NbScO4 in P2_1 | HSE | calculated band gap 4.08 eV; vs lab value: NbScO4 (monoclinic wolframite-type, P2/c): band gap = 4.8 eV (powder, UV-vis diffuse reflectance)
double perovskite WMnBa2O6 in Fm-3m | PBE+U | largest spin moment on one atom 4.600 μB; vs lab value: ordered moment = 4.5 μB (cubic double perovskite, for Mn, 2 K, neutron powder diffraction)
LaSbSc2O6 in R32, at 16 gigapascals | r²SCAN | mean electron mass 0.39 m_e
Sn8AuSb in C222, +1.5% (010) biaxial strain, out-of-plane dimension fixed | GGA-PBEsol (remark: doubtful: the k-mesh, or the interpolation on it, may be too coarse) | shortest distance from Sb to its first shell of neighbours 3.118 Å | longest distance from Sb to its first shell of neighbours 3.210 Å
Ru5Nb4Ti in P4/mmm, +1.8% [001]/[100] shear strain | r²SCAN | mean distance to the nearest neighbour 2.697 Å | shortest distance from Ti to its first shell of neighbours 2.636 Å | longest distance from Ti to its first shell of neighbours 2.654 Å
rock-salt NaF in Fm-3m | GLLB-SC (remark: doubtful) | hole mass (harmonic mean over directions) 3.419 m_e
ordered AlP0.5As0.5 in R3m, (0001) plane strained biaxially by +4.5% | GGA-PBEsol (remark: doubtful) | static permittivity 11.9
ordered Ba0.5Ca0.5ReH9 in P-3m1, uniaxial strain ε = +1.2% along [0001] | GGA-PBE | calculated band gap 3.56 eV
wurtzite SiC, (0001) plane strained biaxially by +0.75% | GGA-PBEsol | energy relative to the unstrained cell 2.024 meV/atom | mean in-plane stress, positive in tension 4.385 GPa
C15 Zn2Mg | vdW-DF | volume 16.9 Å³/atom; vs lab value: Zn2Mg (P63/mmc): volume = 16.23 Å³/atom (diffraction)
Al2Cu5Ag in R-3m | PET-OMat-S (machine-learned potential) | lowest optical phonon at the zone centre (negative if imaginary) 61.09 cm⁻¹
B2AlN3 in R3 | PET-OMat-S+D3(BJ) (machine-learned potential) | volume 7.4 Å³/atom
GaInNAs in Pmm2 | GGA-PBE | density of states within about 0.2 eV of the Fermi level 0.238 states/eV per atom | mean Fermi velocity 4.857 10⁵ m/s | Drude plasma energy (mean over directions) 2.967 eV | resistivity times mean free path, ρλ (mean over directions) 30.33 10⁻¹⁶ Ω m²
ZnCdGeO4 in Imma | WC | energy of formation -1.42 eV/atom
Cd3SnSe2Te2 in C2/m, (001) plane strained biaxially by +1% | PET-OMAD-S (machine-learned potential) | volume 25.8 Å³/atom
ordered Hf0.75Zr0.25Se2 in P-42m | GGA-PBE (remark: doubtful: it includes the strain energy of another functional's geometry) | energy of formation -1.05 eV/atom
VNb2TaO10 in Pm, at 8 gigapascals | GGA-PBEsol | hole mass (harmonic mean over directions) 2.331 m_e
ordered In0.5Ga0.5N in Cm, (010) plane strained biaxially by -1.2% | HSE06@PBE | calculated smallest direct gap 1.688 eV; vs lab value: In0.5Ga0.5N (alloy, wurtzite, P63mc): band gap = 1.75 eV (film, 295 K, optical absorption)
Zn2NCl in P3m1, (0001) plane strained biaxially by -1% | PET-MAD-S 1.6+D3(BJ) (machine-learned potential) | volume 15.9 Å³/atom
ordered In0.5Al1.5O3 in R3 | GGA-PBEsol | hole mass (harmonic mean over directions) 2.092 m_e
AuScF4 in Cmmm | LDA (remark: doubtful) | hole mass (harmonic mean over directions) 2.132 m_e
ordered Ge0.625Si0.375 in Pmm2, uniaxial strain ε = +1.5% along [100] | r²SCAN | longest distance from Ge to its first shell of neighbours 2.454 Å | mean transverse strain -0.260 %
Cu2In2S3Se in C2 | GGA-PBEsol (remark: without LO-TO splitting) | top optical phonon 310 cm-1
Fe2Co4ZnSi in R-3m | WC (remark: doubtful: it includes the strain energy of another functional's geometry) | energy of formation -0.25 eV/atom